DFT-PBE predicts that CCoNi2Ta3 [Fd-3m, #227] has a heat of formation of -0.4 eV atom⁻¹. PET-MAD-S 1.6 (machine-learned potential) predicts that Al4GaInN6 [Cm, #8] has a Debye characteristic temperature from elastic data of 717.2 K. DFT-PBE gives AgPb3 [I4/mmm, #139] ((100)-plane biaxial strain: -0.75%) a DOS within ~0.2 eV of E_F of 0.434 states/eV per atom, a mean Fermi velocity ⟨v_F⟩ of 9.557 10⁵ m/s, a strain energy of 0.337 meV per atom and an average in-plane stress (tensile positive) of -0.207 GPa. DFT-r2SCAN predicts that GdPd3 [Pm-3m, #221] (+1.6% (110) biaxial strain, out-of-plane dimension fixed) (remark: doubtful) has a DOS within ~0.2 eV of E_F of 0.333 states/eV per atom and a spin polarization near E_F of -2.01 %. DFT-r2SCAN gives Ga4Na9 [Cmcm, #63] (+3% (001) biaxial strain, out-of-plane dimension fixed) a mean nearest-neighbour distance of 2.905 Å, a minimum distance from Ga to its nearest neighbors of 2.387 Å and a longest center-to-vertex distance in the Ga coordination polyhedron of 2.466 Å. DFT-PBE predicts that Ni2W3 [Immm, #71] (cell parameters taken from Fe3Ni2) has a mean nearest-neighbour distance of 2.422 Å and an avg. NN distance at the W site (12 neighbors) of 2.591 Å. HSE06@PBE predicts that FLi has a computed VBM–CBM gap of 11.0 eV. Experiment gives it a band gap of 13.7 eV (single crystal, optical absorption). DFT-PBEsol gives C2MoTa [R-3m, #166] a lattice parameter a of 3.109 Å, a cell parameter along the c axis of 15.16 Å, a ρ of 11.81 g/cc and a mean nearest-neighbour distance of 2.193 Å. DFT-PBE predicts that Li2TaNbO6 [R-3] (+4.5% biaxial strain in the (0001) plane, other dimensions held) has a hole effective mass m_h* harmonically averaged over directions of 2.474 m₀. DFT-PBEsol gives ordered Ge1.5Si1.5N4 [C2, #5] a minimum distance from N to its nearest neighbors of 1.733 Å and a longest center-to-vertex distance in the N coordination polyhedron of 1.864 Å. DFT (LDA) gives a 2D slab of MoSe3TaTe (in-plane ε_xx = ε_yy = +2%) a computed VBM–CBM gap of 0.0 eV. GFN1-xTB (tight binding) predicts that ordered Ga0.5Al0.5As [P-3m1, #164] (remark: doubtful: it relaxed to a cell whose proportions differ from the given one's by over 8%; without LO-TO splitting) has a highest phonon wavenumber at q = 0 (without LO–TO splitting) of 233 1/cm. DFT-PBE predicts that O3W [P4/nmm, #129] ((001)-plane biaxial strain: -2%) (remark: without LO-TO splitting) has a highest phonon wavenumber at q = 0 (without LO–TO splitting) of 1087 1/cm. WC gives Mn3AuZn2 [Cmmm] (-1.6% uniaxial strain along [001]) a DOS within ~0.2 eV of E_F of 0.840 states/eV per atom, a spin polarization near E_F of -61.60 % and a largest on-site spin moment of 3.286 μ_B. PW91 predicts that LaO12Sb5 [R-3m, #166] has an average volume per atom of 15 Å3/atom. Experimentally, it has a volume of 13.96 Å³/atom (293 K, diffraction). DFT (LDA) gives a 2D slab of GaTe an E_vac − E_CBM of 4.0 eV. r2SCAN+D3(BJ) gives ReS2Se2W [P-6m2, #187] ((0001)-plane biaxial strain: +2.25%) a strain perpendicular to the (0001) plane of -2.021 %. MACE-MPA-0 (machine-learned potential) predicts that D023 Al3Ti has an average volume per atom of 16 Å3/atom. PBE+D3(BJ) predicts that AlGa2InSe4 [P3m1, #156] has an average volume per atom of 26 Å3/atom. DFT-PBE gives Li2O6TiW [R3, #146] a computed VBM–CBM gap of 2.9 eV. DFT-PBEsol predicts that ScTaO4 [P-4m2] has a heat of formation of -3.2 eV atom⁻¹. DFT (LDA) gives BiGeSbSe4 [I-4m2, #119] (at p = 2 GPa) a computed VBM–CBM gap of 0.0 eV. optB88-vdW gives In2SeS [R3m] an effective mass of electrons of 0.08 m₀. DFT-r2SCAN gives PbFBr [P4/nmm] (remark: doubtful) a ρ of 7.546 g/cc, a lattice parameter a of 4.181 Å, a cell parameter along the c axis of 7.707 Å and an avg. NN distance at the Br site (13 neighbors) of 3.466 Å. When PbFBr (P4/nmm) is measured, a = 4.18, c = 7.59 Å. DFT (LDA) predicts that a 2D slab of FeTe has a WF of 4.4 eV. DFT-PBE gives Co6FeMn [P4/mmm, #123] a net magnetization of 1.4 μ_B/atom. rigid-ion Morse (force field) gives Al2BaO6Sn [R32, #155] an average volume per atom of 11 Å3/atom. SevenNet-0 (machine-learned potential) predicts that A15 AuNb3 has an average volume per atom of 18 Å3/atom. When it is measured, the volume is 17.56 Å³/atom (diffraction). DFT (LDA) predicts that a sheet of Hg6Si2O7 has a computed minimum direct energy gap of 2.358 eV. DFT (LDA) gives CrMg2MoO8 [Amm2, #38] a computed minimum direct energy gap of 2.589 eV. CHGNet 0.3.0+D3(BJ) (machine-learned potential) predicts that ordered In0.5Al0.5N [P3m1, #156] ((0001)-plane biaxial strain: -0.8%) has a lowest optical phonon frequency at Γ (imaginary shown as negative) of 109.6 1/cm. DFT-PBE gives LiNbO2 [P63/mmc, #194] ((0001)-plane biaxial strain: +1%) a lattice parameter a of 2.948 Å, a cell parameter along the c axis of 10.49 Å, a ρ of 5.545 g/cc, a mean nearest-neighbour distance of 2.146 Å, a minimum distance from O to its nearest neighbors of 2.143 Å and a longest center-to-vertex distance in the O coordination polyhedron of 2.155 Å. When unstrained LiNbO2 (hexagonal, P63/mmc) is measured, a = 2.906, c = 10.447 Å (X-ray powder diffraction).